{"formula": "Rb2SbF5", "sg": "Cmcm", "case": "(001) surface, 16.9 Å film", "xc": "LDA", "remark": "doubtful: it includes the strain energy of another functional's geometry", "specific surface energy [J/m^2]": 0.3}
{"formula": "ScHfN", "sg": "P3m1", "case": "(11-20) surface, 8.0 Å film", "xc": "r2SCAN+SOC", "electron work function [eV]": 3.3}
{"formula": "L21 Co2FeAl", "case": "point defect Ru_Co, dopant: Ru, 6.25%", "xc": "SCAN+rVV10", "average DOS within approximately ±0.4 eV of the Fermi level [states/eV per atom]": 0.315, "spin polarization near the Fermi level [%]": 27.43, "net μ_spin per cell [μ_B]": 39, "largest local spin magnetic moment μ_spin [μ_B]": 2.904}
{"formula": "Ca1 S5 Sr4", "sg": "I4/mmm", "case": "point defect H_i^{×}, 30-atom supercell", "xc": "r2SCAN", "net μ_spin per cell [μ_B]": 1}
{"formula": "Ag6 Pd7", "sg": "R-3m", "case": "point defect V_Ag^{×} (8-fold site), 52-atom simulation cell, Pd-rich chemical potentials", "xc": "PBEsol", "defect formation energy [eV]": 1.3}
{"formula": "Ba3 Nb1 O9 Sc2", "sg": "P-3m1", "case": "point defect V_Ba^{×} (site 2 of 2), 30-atom supercell", "xc": "r2SCAN", "average DOS within approximately ±0.4 eV of the Fermi level [states/eV per atom]": 0.723}
{"formula": "As1 Nb3 Se3", "sg": "P63/m", "xc": "GFN1-xTB (tight binding)", "average DOS within approximately ±0.4 eV of the Fermi level [states/eV per atom]": 1.286}
{"formula": "Cu3 Pt1", "sg": "P63/mmc", "case": "point defect Ga_Pt, dopant: Ga, 25%", "xc": "PBEsol", "average DOS within approximately ±0.4 eV of the Fermi level [states/eV per atom]": 0.358}
{"formula": "F9 Mn1 Ti2", "sg": "P-3m1", "case": "point defect Cl_F (next to 1 Mn and 1 Ti), 1-in-27 replacement", "xc": "HSE06", "theoretical maximum bandgap in the neighbourhood of the Fermi energy [eV]": 1.747, "theoretical E_LUMO − E_HOMO [eV]": 0.443, "net μ_spin per cell [μ_B]": 18, "largest local spin magnetic moment μ_spin [μ_B]": 4.443}
{"formula": "Br2 Cl1 Ge1 I1 Rb2", "sg": "Immm", "xc": "vdW-DF2", "CBM effective mass [m0]": 0.18}
{"formula": "Be1 S2 Se2 Zn3", "sg": "Cmm2", "xc": "r2SCAN", "V/N [Å3/atom]": 20}
{"formula": "Fe4 Mn1", "sg": "Fmmm", "case": "(010) surface plane, slab thickness = 5.9 Å", "xc": "PBEsol", "remark": "doubtful", "average DOS within approximately ±0.2 eV of the Fermi level [states/eV per atom]": 1.228, "spin polarization near the Fermi level [%]": -9.00, "largest local spin magnetic moment μ_spin [μ_B]": 2.564}
{"formula": "Cr1 Mo1 N4 W2", "sg": "P-6m2", "case": "point defect V_N^{×} (next to 3 Cr and 3 W), 32-atom supercell", "xc": "PBEsol+DMFT", "largest screened d-shell local moment in the paramagnetic phase [μ_B]": 0.392, "largest instantaneous d-shell moment m_inst [μ_B]": 1.992}
{"formula": "CsH6AsC2Se2", "sg": "C2/c", "case": "point defect V_As^{×}, 48-atom supercell", "xc": "LDA", "remark": "doubtful", "theoretical maximum bandgap in the neighbourhood of the Fermi energy [eV]": 0.810}
{"formula": "Al2 Co3 W1", "sg": "P4/mmm", "xc": "optB88-vdW", "remark": "doubtful: it includes the strain energy of another functional's geometry", "formation energy per atom [eV atom⁻¹]": -0.4}
{"formula": "Mo1 Nb2 Ta1 W2", "case": "(100) slab, around 10 Å in thickness, indices relative to the ordered structure's axes", "xc": "PBEsol", "theoretical E_g [eV]": 0.0}
{"formula": "Br6 Cs1 In2 La1", "sg": "R3", "case": "point defect V_Br^{×} (2-fold site), 30-atom supercell", "xc": "PBE0", "theoretical maximum bandgap in the neighbourhood of the Fermi energy [eV]": 1.889, "theoretical E_LUMO − E_HOMO [eV]": 1.625, "net μ_spin per cell [μ_B]": 1, "largest local spin magnetic moment μ_spin [μ_B]": 0.158}
{"formula": "Mg8Pt2Bi3", "sg": "Cmmm", "case": "(100) surface, 13.4 Å film", "xc": "PBEsol", "remark": "doubtful: the cell, or its vacuum, may be too small for this result", "specific surface energy [J/m^2]": 0.6}
{"formula": "Al1 Cu11", "sg": "P-62m", "case": "(10-10) surface plane, slab thickness = 7.6 Å", "xc": "BEEF-vdW", "remark": "doubtful", "average DOS within approximately ±0.2 eV of the Fermi level [states/eV per atom]": 0.386}
{"formula": "epsilon1-Cu3Ge", "sg": "Pmmn", "xc": "SevenNet-0 (machine-learned potential)", "V/N [Å3/atom]": 13}
{"formula": "Ge1 Hf1 O8 Si1 Zr1", "sg": "I-4m2", "xc": "HSE06", "formation energy per atom [eV atom⁻¹]": -3.0}
{"formula": "Mo2 O3", "case": "(10-11) slab, t ≈ 10 Å, outermost O atoms replaced with S", "xc": "HSE06", "electron work function [eV]": 5.8}
{"formula": "Au1 Ge1 La2", "sg": "Fm-3m", "case": "(110) surface plane, slab thickness = 10.5 Å", "xc": "r2SCAN", "electron work function [eV]": 2.9}
{"formula": "La2 Mn1 Ni1 O6", "sg": "P21/c", "case": "point defect V_O^{×} (site 1 of 3), 40-atom supercell", "xc": "r2SCAN", "theoretical maximum bandgap in the neighbourhood of the Fermi energy [eV]": 0.910, "theoretical E_LUMO − E_HOMO [eV]": 0.910, "measured": "undoped La2 Mn1 Ni1 O6 (monoclinic B-site ordered double perovskite, P21/c): band gap = 1.42 eV (ceramic, UV-visible absorption)"}